Calculated properties

Q: What does PBEsol give for LuSeF [P4/nmm]?
A: The softest optical mode frequency at q = 0 (negative if unstable) is 76.17 cm-1.

Task: estimate the PBEsol result for NiAu4Cu [P4/mmm].
Answer: DOS near E_F (about ±0.2 eV) 0.454 states/eV per atom, G_H 36.63 GPa, Young's modulus E in the Hill approximation 102.9 GPa, elastic stiffness constant C11 214.3 GPa, elastic stiffness constant C12 153.5 GPa and elastic stiffness constant C13 171.7 GPa

Task: estimate the PET-OMat-S (machine-learned potential) result for Mn5Sn [Cmmm].
Answer: G_H 73.52 GPa, Young's modulus E in the Hill approximation 180.2 GPa, Voigt-Reuss-Hill Poisson ratio ν_VRH 0.225, isotropic aggregate V_P 4.915 km/s, polycrystalline transverse sound velocity 2.927 km/s and Debye temperature from elastic constants 413.6 K

Task: estimate the MACE-MPA-0 (machine-learned potential) result for NaCdIrH6 [F-43m] (remark: without LO-TO splitting).
Answer: highest phonon wavenumber at q = 0 (without LO–TO splitting) 2082 cm-1

Q: What does PBEsol give for NiCuP2 [P-3m1]?
A: The bulk modulus B is 151 GPa.

Task: estimate the vdW-DF2 result for Ba2Al [I4/mmm].
Answer: softest optical mode frequency at q = 0 (negative if unstable) 54.68 cm-1

Q: What does HSEsol give for HfRuAl2 [F-43m]?
A: The theoretical direct gap E_g,dir is 0.450 eV.

Q: What does r2SCAN give for CaTiNbIr2 [I-4m2]?
A: The DOS near E_F (about ±0.2 eV) is 0.573 states/eV per atom, the directionally averaged bare plasma frequency is 3.354 eV, the intraband plasma energy for polarisation parallel to the basal plane is 3.234 eV, the bare c-axis plasma frequency ω_p,c is 3.582 eV, the ρ_0λ averaged over transport directions is 18.36 10⁻¹⁶ Ω m² and the in-plane ρλ product is 20.47 10⁻¹⁶ Ω m².

Task: estimate the LDA result for CaGe2Te3 [Immm] (remark: doubtful).
Answer: CBM effective mass 0.11 m₀

Q: What does LDA give for CsZnAgSe2 [Cmme]?
A: The bulk modulus B is 27 GPa.

Task: estimate the PBEsol result for K2TlAsI6 [R3].
Answer: hole effective mass m_h* harmonically averaged over directions 0.185 m₀, G_H 4.70 GPa, Young's modulus E in the Hill approximation 12.68 GPa, elastic stiffness constant C11 23.20 GPa and elastic stiffness constant C12 13.89 GPa

Q: What does PET-MAD-S 1.6 (machine-learned potential) give for Sc3S4 [I4/mmm] (-0.8% isotropic strain within the (100) plane)?
A: The atomic volume is 19.6 Å^3/atom.

Task: estimate the mBEEF result for CaMnCr4Se8 [F-43m].
Answer: magnetic moment per atom 1.21 Bohr magnetons per atom

Q: What does SOGGA11 give for V6SnSb [Pm-3]?
A: The theoretical E_gap is 0.00 eV.

Q: What does HSE12s give for Hf2CrAuC [P4/mmm] (at 4 GPa)?
A: The softest optical mode frequency at q = 0 (negative if unstable) is 93.05 cm-1.

Task: estimate the PBEsol result for MnNi7 [Fm-3m] (-1.5% biaxial strain in the (001) plane).
Answer: DOS near E_F (about ±0.2 eV) 1.254 states/eV per atom, spin polarisation of the electronic states near the Fermi level -53.00 %, highest spin moment of any atom 3.116 μ_B, E_strained − E_unstrained 4.593 meV per atom and ⟨σ_∥⟩ (tension positive) -4.675 GPa

Q: What does PBEsol give for Ti4BC3 [Cm]?
A: The DOS near E_F (about ±0.4 eV) is 0.328 states/eV per atom and the largest normal-mode wavenumber at the simulation cell's Brillouin-zone center is 687.8 cm-1.

Q: What does PBEsol give for TiNb2C2 [Immm]?
A: The formation energy from the elements is -0.69 eV/atom.

Q: What does HSE06 give for Mg2Hg4Se3S3 [P1]?
A: The theoretical E_gap is 1.15 eV.

Q: What does r2SCAN give for As2CuO4 [P4/ncc] (remark: not the ground state; without LO-TO splitting)?
A: The highest phonon wavenumber at q = 0 (without LO–TO splitting) is 710 cm-1.
Measurements on As2CuO4 (P42/mbc) find a highest zone-centre phonon of 810 cm⁻¹ (micro-Raman).

Task: estimate the r2SCAN result for InGa4AlAs6 [P3m1].
Answer: CBM effective mass 0.06 m₀

Task: estimate the r2SCAN result for Ti3ReNi2 [P4/mmm] (uniaxially strained by +3% along [100]).
Answer: atomic volume 14.1 Å^3/atom

Q: What does r2SCAN give for LaIrCu [P-6m2]?
A: The ρ(300 K) is 35.9 μΩ·cm.

Q: What does r2SCAN give for silver aluminum sulfide [C2/c]?
A: The softest optical mode frequency at q = 0 (negative if unstable) is -39.04 cm-1.

Q: What does PBEsol give for CsRbK2I4 [P2/m]?
A: The softest optical mode frequency at q = 0 (negative if unstable) is 24.01 cm-1, the average ε_∞ is 2.923 and the directionally averaged long-wavelength refractive index is 1.710.

Q: What does r2SCAN+D3(BJ) give for SnSTe [P63mc] (uniaxially strained by -1% along [1-100])?
A: The atomic volume is 27.1 Å^3/atom.

Task: estimate the rVV10 result for Hf2TaVS4Se4 [C2/m].
Answer: softest optical mode frequency at q = 0 (negative if unstable) -41.82 cm-1

Task: estimate the HSE06 result for strontium hexafluorogermanate [Fm-3m].
Answer: mass density 3.039 g/cm³, mean nearest-neighbor separation 1.877 Å, cell length a 8.432 Å and average of the 6 shortest interatomic distances from the Ge site 1.800 Å

Task: estimate the PBEsol result for Ca2Li2SeTeF2 [P4mm].
Answer: static relative permittivity 13.0

Task: estimate the PBEsol result for Mg4SSe3 [Pm-3m] (uniaxial ε_[001] = -1.5%, ε_⊥ = 0).
Answer: E_strained − E_unstrained 1.966 meV per atom and uniaxial stress (tension positive) -2.168 GPa

Task: estimate the LDA result for Ga3AlP3Sb [Cm].
Answer: atomic volume 21.6 Å^3/atom

Task: estimate the mBEEF result for LiScCuAl [F-43m].
Answer: formation energy from the elements -0.40 eV/atom